Calculated properties

Crystal, Space group, Method, Remark, Mean atomic volume [Å^3/atom], experimental value
RuRh2Co, P4/mmm, r²SCAN, doubtful, 13, -
Au2PdCu3, P4/mmm, EAM (force field), doubtful: it relaxed to a cell whose proportions differ from the given one's by over 8%, 14, -
Sb3AsS6, Pmc2_1, SevenNet-l3i5+D3(BJ) (machine-learned potential), -, 23, -
ordered HgSe0.375S0.125Te0.5, C2, MACE-MPA-0 (machine-learned potential), -, 34, -
WAu3, Fm-3m, r²SCAN, -, 17, -
CsHS2O7, P-1, PBEsol, -, 16, -
KTlInF7, Amm2, PET-MAD-S 1.6 (machine-learned potential), -, 16, -
Ta2Nb2Cr3, P3m1, PBEsol, -, 15, -
ordered GaP0.8Sb0.2, I-4, PET-OMAD-S+D3(BJ) (machine-learned potential), -, 21, -
Al5As3PSb, Cm, PBEsol, -, 24, -
triiron aluminide, Immm, PBEsol, -, 11, -
SrBi2O4, C2/m, r2SCAN+D3(BJ), -, 18, -
ordered Zr0.75Ti0.25V2N, I4mm, PET-OMat-S (machine-learned potential), -, 13, -
Ca2Ti2SO5, Fmm2, PBEsol, -, 14, -
CrFe2Al, F-43m, optPBE-vdW, doubtful, 12, -
Sn5SiN8, R-3m, SOGGA, -, 12, -
Ir3Ni, I4/mmm, PBEsol, -, 13, -
thallium(I) fluoride, Pbcm, rev-vdW-DF2, -, 22, volume 21.68 Å³/atom (diffraction)
CaPd4In2, I4/mcm, PET-OMat-S (machine-learned potential), -, 20, -
Co2Pd3Ni2, R3m, r²SCAN, -, 13, -
rhombohedral perovskite potassium niobate, -, SevenNet-0+D3(BJ) (machine-learned potential), -, 13, KNbO3 (P4mm): volume 12.98 Å³/atom (diffraction)
WRu2Ni2, Fmm2, HSE06, -, 13, -
KNa2YBr6, R3, PET-MAD-S 1.6 (machine-learned potential), -, 33, -
hafnia, Pmn2_1, MACE-MPA-0 (machine-learned potential), -, 11, HfO2 (P21/c): volume 11.53 Å³/atom (diffraction)